NbPt<sub>3</sub>S<sub>8</sub> (P-3m1) was studied in rev-vdW-DF2, where its atomic volume equals 18.8 A^3/atom.
Nb2SSeTe2 (P3m1, no. 156) was studied in HSE06+D3(BJ), where its theoretical band gap equals 0.00 eV.
Within r2SCAN meta-GGA, Sn2Cd3Te5 (R-3m) is found to have a crystal density of 6.775 g/cm3, an avg. NN distance r<sub>NN</sub> of 3.081 angstrom, an a-axis length of 4.387 angstrom, a lattice parameter c of 53.51 angstrom and a mean distance d<sub>avg</sub> of the 6 nearest atoms from the Cd site of 3.064 angstrom.
AgCuHgS<sub>4</sub>Sn (I-4) was studied in DFT (PBEsol), where its atomic volume equals 22.4 A^3/atom.
Within PET-OMat-S (machine-learned potential), bcc Fe (Im-3m) (-1.6% uniaxial strain along [111]) is found to have an E(ε) − E(0) of 2.274 meV/atom and a uniaxial stress (tension positive) of -4.124 GPa.
BaPb<sub>3</sub>S<sub>4</sub> (Cmmm) was studied in PET-OMat-S (machine-learned potential) (remark: without LO-TO splitting), where its highest-frequency Γ mode without LO–TO splitting equals 241 cm^-1.
Within DFT (PBEsol), Pd<sub>3</sub>V (P6<sub>3</sub>/mmc) is found to have an elastic constant C<sub>13</sub> of 142.0 GPa, an elastic constant C<sub>33</sub> of 368.6 GPa, an elastic constant C<sub>44</sub> of 51.46 GPa, a maximum site-projected spin moment of 0.960 μ_B, a polycrystalline Poisson's ratio ν (Hill average) of 0.341 and a longitudinal acoustic velocity (polycrystalline average) of 5.385 km s⁻¹. Measurements on Pd3V (I4/mmm) find a longitudinal speed of sound of 5.137 km/s (polycrystal, ultrasonic).
Within r2SCAN meta-GGA, Cr2Rh2CoNi (Pm) is found to have a N(E) within ~0.2 eV of E<sub>F</sub> of 1.074 states/eV per atom.
Within r2SCAN meta-GGA, Y4Rh3Pt (P4/mmm) (+2% biaxial strain in the (110) plane) is found to have a lattice strain perpendicular to the (110) planes of -1.925 %.
Within HSE06@PBE, Na2TeO4 (Cmcm) is found to have a theoretical band gap of 4.02 eV.
Cu<sub>2</sub>HfS<sub>4</sub>Zn (I-4) was studied in HSE06 hybrid DFT, where its theoretical minimum direct band gap equals 2.812 eV.
Within DFT (PBEsol), BIn<sub>3</sub>N<sub>6</sub>Sc<sub>2</sub> (P3m1) is found to have an atomic volume of 10.9 A^3/atom.
Within DFT (PBEsol), BHf<sub>4</sub>N<sub>3</sub> (Pm-3m) is found to have a ΔE<sub>f</sub> of -1.70 eV/atom.
DyGa<sub>4</sub>LuNi<sub>2</sub> (Amm2) was studied in HSE06 hybrid DFT (remark: not the ground state), where its theoretical band gap equals 0.00 eV.
Within HSE06 hybrid DFT, Rb2CuAuCl2Br4 (I4/mmm) (at 1 GPa) is found to have an atomic volume of 29.8 A^3/atom.
Within rev-vdW-DF2, Nb<sub>5</sub>Se<sub>2</sub> (I4/mmm) (in the unit cell of Nb<sub>5</sub>Te<sub>2</sub>) is found to have a N(E) within ~0.2 eV of E<sub>F</sub> of 0.890 states/eV per atom.
Within DFT (PBEsol), CoCu (Cmmm) (under 2 GPa) is found to have a net magnetization of 0.76 μB per atom.
Within SCAN+rVV10, IOSc (C2/m) is found to have an electron effective mass m* of 1.55 m₀.
As<sub>3</sub>WY (P2<sub>1</sub>/m) was studied in DFT (PBEsol), where its atomic volume equals 29.3 A^3/atom.
AsBa<sub>2</sub>Li<sub>3</sub>Sb<sub>2</sub>Sr (Amm2) was studied in PET-OMat-S (machine-learned potential), where its ΔE<sub>f</sub> equals -0.89 eV/atom.
Within DFT (PBEsol), Cu<sub>3</sub>IrNi<sub>3</sub> (I4mm) (remark: doubtful) is found to have a N(E) within ~0.2 eV of E<sub>F</sub> of 1.142 states/eV per atom and a maximum site-projected spin moment of 0.592 μ_B.
Al<sub>3</sub>Fe<sub>4</sub>GaNb<sub>4</sub>Ru<sub>4</sub> (P-43m) was studied in DFT (PBEsol), where its atomic volume equals 13.6 A^3/atom.
CoFeNiPd (P2/m) (under biaxial strain of -0.5% in the (001) plane) was studied in CHGNet 0.3.0 (machine-learned potential), where its atomic volume equals 12.2 A^3/atom.
CaNiSn (P4/nmm) (ε_[001] = +1%, uniaxial) was studied in TPSS, where its N(E) within ~0.2 eV of E<sub>F</sub> equals 0.718 states/eV per atom.
HfS<sub>6</sub>Se<sub>2</sub>Zr<sub>3</sub> (R-3m) was studied in HSE06 hybrid DFT, where its atomic volume equals 24.2 A^3/atom.
Within HSE06 hybrid DFT, CaCd<sub>2</sub>O<sub>4</sub>Sn (Aem2) is found to have a theoretical band gap of 0.90 eV.
C<sub>3</sub>Ge<sub>3</sub>Si<sub>2</sub> (R3m) was studied in PET-OMat-S (machine-learned potential), where its atomic volume equals 14.9 A^3/atom.
Within DFT (PBEsol), HfO<sub>5</sub>W (Pm) (under biaxial strain of +2% in the (001) plane) is found to have an atomic volume of 13.1 A^3/atom.
CCrN<sub>2</sub>V<sub>2</sub> (Fmmm) (under biaxial strain of -1% in the (001) plane) was studied in r2SCAN meta-GGA (remark: doubtful), where its theoretical band gap equals 0.00 eV.
Within mBJ, AlB<sub>2</sub>Ga<sub>2</sub>N<sub>5</sub> (Imm2) is found to have a threshold energy for strong absorption (10 per micrometer) of 5.487 eV, a reflectance at 589 nm of 13.07 %, an index of refraction n for 589 nm light of 2.132, an extinction coefficient k at 589 nm of 0.000, an index of refraction n for 193 nm light of 2.592 and an extinction coefficient k at 193 nm of 0.352.
Within MACE-MPA-0 (machine-learned potential), GeNaO (I4/mmm) is found to have a softest optical mode frequency at q = 0 (negative if unstable) of 53.71 cm^-1.
Within r2SCAN meta-GGA, Cu2ZnVS4 (I-42m) is found to have a crystal density of 4.186 g/cm3, an avg. NN distance r<sub>NN</sub> of 2.269 angstrom, an a-axis length of 5.318 angstrom, a lattice parameter c of 10.43 angstrom and a mean distance d<sub>avg</sub> of the 4 nearest atoms from the V site of 2.250 angstrom.